Calculated properties

Within PBE, BaFe2P3 (P-1) is found to have an average volume per atom of 19.9 Å^3/atom.

Within optB86b-vdW, lonsdaleite Si is found to have an average volume per atom of 20.3 Å^3/atom. As measured, Si (Fd-3m) has a volume of 20.02 Å³/atom (diffraction).

Within PBE, GaN (P-6m2) is found to have an average volume per atom of 10.3 Å^3/atom. In the lab, GaN (P63mc) shows a volume of 11.52 Å³/atom (diffraction).

GaB₅P₆ (Cm, #8) was studied in MACE-MPA-0 (machine-learned potential), where its average volume per atom equals 12.8 Å^3/atom.

Within r2SCAN+rVV10, GaBNP (P3m1) is found to have an average volume per atom of 13.2 Å^3/atom.

AgCuAl₂ (R3m, #160) was studied in PBE, where its average volume per atom equals 15.6 Å^3/atom.

wurtzite ZnTe (P63mc) was studied in Stillinger-Weber (force field), where its average volume per atom equals 28.4 Å^3/atom. Measurements on ZnTe (P63mc) find a volume of 27.59 Å³/atom (diffraction).

B₂NSb (Cmm2, #35) was studied in PBE+D3(BJ), where its average volume per atom equals 14.9 Å^3/atom.

Be₂MnV₂O₆ (Pnnm, #58) was studied in PBE+U, where its average volume per atom equals 10.0 Å^3/atom.

Cu2S (Pn-3m) was studied in LDA, where its average volume per atom equals 18.7 Å^3/atom. When Cu2S (P43212) is measured, the volume is 15.02 Å³/atom (diffraction).

Within PET-OMAD-S (machine-learned potential), ordered In₀.₅Al₀.₅N (P3m1, #156) is found to have an average volume per atom of 12.9 Å^3/atom.

Pb₂SnNbO₆ (P4/mmm, #123) was studied in MACE-MPA-0 (machine-learned potential), where its average volume per atom equals 14.0 Å^3/atom.

α-BeSO₄ was studied in PBEsol, where its average volume per atom equals 11.9 Å^3/atom. Measurements on it find a volume of 11.59 Å³/atom (diffraction).

body-centered tetragonal In (+3% biaxial strain in the (001) plane) was studied in PET-OMAD-S (machine-learned potential), where its average volume per atom equals 25.7 Å^3/atom. In experiments on unstrained In (I4/mmm), the volume is 26.02 Å³/atom (diffraction).

Hg3S2Se (Cm) was studied in MACE-MPA-0 (machine-learned potential), where its average volume per atom equals 28.4 Å^3/atom.

Within MEAM (force field), Co (Fm-3m) (started as Fmmm) is found to have an average volume per atom of 11.1 Å^3/atom. Experimentally, Co (Fm-3m) has a volume of 11.13 Å³/atom (diffraction).

ordered FeHg₀.₅Cd₀.₅ (Fm3̄m, #225) was studied in PBE (remark: not the ground state), where its average volume per atom equals 16.7 Å^3/atom.

MgCdZnS3 (P3m1) was studied in PBE, where its average volume per atom equals 23.1 Å^3/atom.

LuAlO₃ (R3c, #161) was studied in LDA, where its average volume per atom equals 9.8 Å^3/atom.

Within PBEsol, Fe₃Sn (P6₃/mmc, #194) (spins ferromagnetic) is found to have an average volume per atom of 13.2 Å^3/atom. In the lab, Fe3Sn (P63/mmc) shows a volume of 13.98 Å³/atom (diffraction).

Within EAM (force field), AuNi₃ (R3̄m, #166) is found to have an average volume per atom of 12.7 Å^3/atom.

RbInPdO₃ (Imm2, #44) was studied in PBEsol, where its average volume per atom equals 14.2 Å^3/atom.

Within r2SCAN+rVV10, CuF₂ (Pbca, #61) (-1% uniaxial strain along [100]) is found to have an average volume per atom of 10.7 Å^3/atom. When unstrained CuF2 (P21/c) is measured, the volume is 11.57 Å³/atom (diffraction).

Within PBEsol, PbSi (P3m1) is found to have an average volume per atom of 24.9 Å^3/atom.

Within PBEsol, Cd₂HgZnS₄ (P3m1, #156) (-3% uniaxial strain along [11-20]) is found to have an average volume per atom of 23.3 Å^3/atom.

InGa₅PAs₅ (P3m1, #156) was studied in PBEsol, where its average volume per atom equals 23.2 Å^3/atom.

BaSrTi2O6 (Fm-3m) was studied in PBE, where its average volume per atom equals 12.7 Å^3/atom.

CdGePSb (R3m, #160) was studied in PBE, where its average volume per atom equals 28.3 Å^3/atom.

ordered Cd₀.₅Zn₀.₅O (P3m1, #156) (+1.5% biaxial strain in the (10-10) plane) was studied in PBEsol+U, where its average volume per atom equals 14.0 Å^3/atom.

Within PBE, MnP-type NiSi (Pnma, #62) is found to have an average volume per atom of 12.2 Å^3/atom. Experimentally, NiSi (Pnma) has a volume of 12.10 Å³/atom (diffraction).

Within PBE, CdMnTi2O6 (R3) is found to have an average volume per atom of 11.6 Å^3/atom.

NbPI (P6̄m2, #187) (+1% biaxial strain in the (0001) plane) was studied in PBE+D3(BJ), where its average volume per atom equals 21.7 Å^3/atom.